DFT-PBE run on BaSrTa2O6 [Amm2, orthorhombic] finished: a-axis length = 7.784 Å, unit-cell parameter b = 3.193 Å, lattice constant c = 11.00 Å, density = 8.296 g/cm^3, average nearest-neighbor distance = 2.183 Å, min. O–1NN distance = 2.018 Å
PBE0@PBE run on K2ReCl6 [Fm-3m], on the lattice of K2ReBr6 finished: max. atomic spin moment ms = 2.214 Bohr magnetons
DFT-PBE run on Au5CuSn2 [Pmm2, orthorhombic] finished: average volume per atom = 19 Å3/atom
PBE+D3(BJ) run on indium(II) sulfide (InS) [P63/mmc, hexagonal], wurtzite starting geometry finished: density = 4.524 g/cm^3, average nearest-neighbor distance = 2.745 Å, a-axis length = 4.755 Å, lattice constant c = 5.506 Å, closest interatomic contact involving indium = 2.745 Å [experimental value: InS (Pnnm): density = 5.18 g/cm³]
PET-OMat-S (machine-learned potential) run on nickel diselenide (NiSe2) [Pa-3, cubic], biaxially strained by +1.5% in the (111) plane finished: average volume per atom = 18 Å3/atom [experimental value: unstrained NiSe2 (Pa-3): volume = 17.67 Å³/atom (diffraction)]
DFT (LDA) run on SrCaNi5Zn5 [Cmm2, orthorhombic], +1.5% uniaxial deformation along [100] finished: N(E) within ~0.4 eV of EF = 0.534 states/eV per atom, ΔE vs. the undeformed cell = 1.521 meV atom⁻¹, uniaxial stress (+ tensile, − compressive) = 2.161 GPa
SCAN run on Ba3GeSe4 [P4/mmm, tetragonal], with the lattice vectors of Pb3GeSe4 finished: calculated band gap Eg = 1.2 eV
DFT-PBEsol run on L10 NiCu [P4/mmm, tetragonal] finished: avg. Fermi velocity vF = 2.836 10⁵ m/s
MACE-MPA-0 (machine-learned potential) run on Co3Ni2Si10 [C2/m] finished: heat of formation = -0.5 eV/atom
WC run on Ag2Cu3InSn2 [Pm, monoclinic], external pressure of 4.5 GPa finished: N(E) within ~0.2 eV of EF = 0.334 states/eV per atom
DFT-PBEsol run on YSc5N6 [Pmmm, orthorhombic], biaxially strained by -0.8% in the (001) plane finished: average volume per atom = 12 Å3/atom
DFT (LDA) run on PbSn2O3 [P4/nmm, tetragonal], -1.5% uniaxial deformation along [001] finished: calculated lowest direct bandgap = 1.381 eV
DFT-PBE run on ordered Sn0.375Ge0.625 [Pm, monoclinic], [100], [010] shear strain component = +1.5% finished: ΔE vs. the undeformed cell = 0.531 meV atom⁻¹, shear component of the stress tensor = 0.436 GPa
PBE0 run on zinc-blende aluminium antimonide finished: calculated band gap Eg = 2.5 eV [experimental value: band gap = 1.58 eV (sphalerite, 300 K, indirect)]
DFT-HSE06 run on ZrSeTe, sheet finished: calculated band gap Eg = 1.0 eV
DFT-PBEsol run on Cd3PSb [Pmm2, orthorhombic], biaxially strained by +0.5% in the (001) plane finished: a-axis length = 4.315 Å, unit-cell parameter b = 4.570 Å, lattice constant c = 6.674 Å, density = 6.183 g/cm^3, average nearest-neighbor distance = 2.713 Å, min. Cd–1NN distance = 2.649 Å
DFT-PBEsol run on ordered In0.5Ga0.5S, 2D sheet, uniaxially strained in-plane by -1.5%, normal to a shortest lattice vector finished: calculated band gap Eg = 2.0 eV
r²SCAN+D3(BJ) run on Hf2ZrTiS2Se6 [Cm, monoclinic], biaxially strained by -0.75% in the (100) plane finished: d_max from Hf to its first coordination shell = 2.654 Å, relative change in the (100) interplanar spacing = 0.344 %
GFN1-xTB (tight binding) run on zinc-blende SiGe [F-43m] finished: average volume per atom = 23 Å3/atom
PBE0@PBE run on NaLiS2 [P63/mmc], +1.6% uniaxial strain along [1-100] finished: calculated lowest direct bandgap = 2.700 eV
DFT-PBE run on VMnFe4 [P-6m2, hexagonal], with the lattice vectors of NbMnFe4 (remark: doubtful) finished: average nearest-neighbor distance = 2.480 Å, mean distance d_avg of the 16 nearest atoms from the V site = 2.823 Å
PBE+U run on Sb2V4O11 [C2/m] finished: net spin moment = 0.2 μ_B/atom
DFT-PBE run on Sr2PbZrO6 [Fm-3m] finished: calculated band gap Eg = 2.8 eV
SevenNet-l3i5 (machine-learned potential) run on SnPb2SiGe4 [Amm2, orthorhombic], biaxially strained by -1.5% in the (010) plane finished: ΔE vs. the undeformed cell = 2.946 meV atom⁻¹, mean in-plane normal stress in the tension-positive convention = -1.082 GPa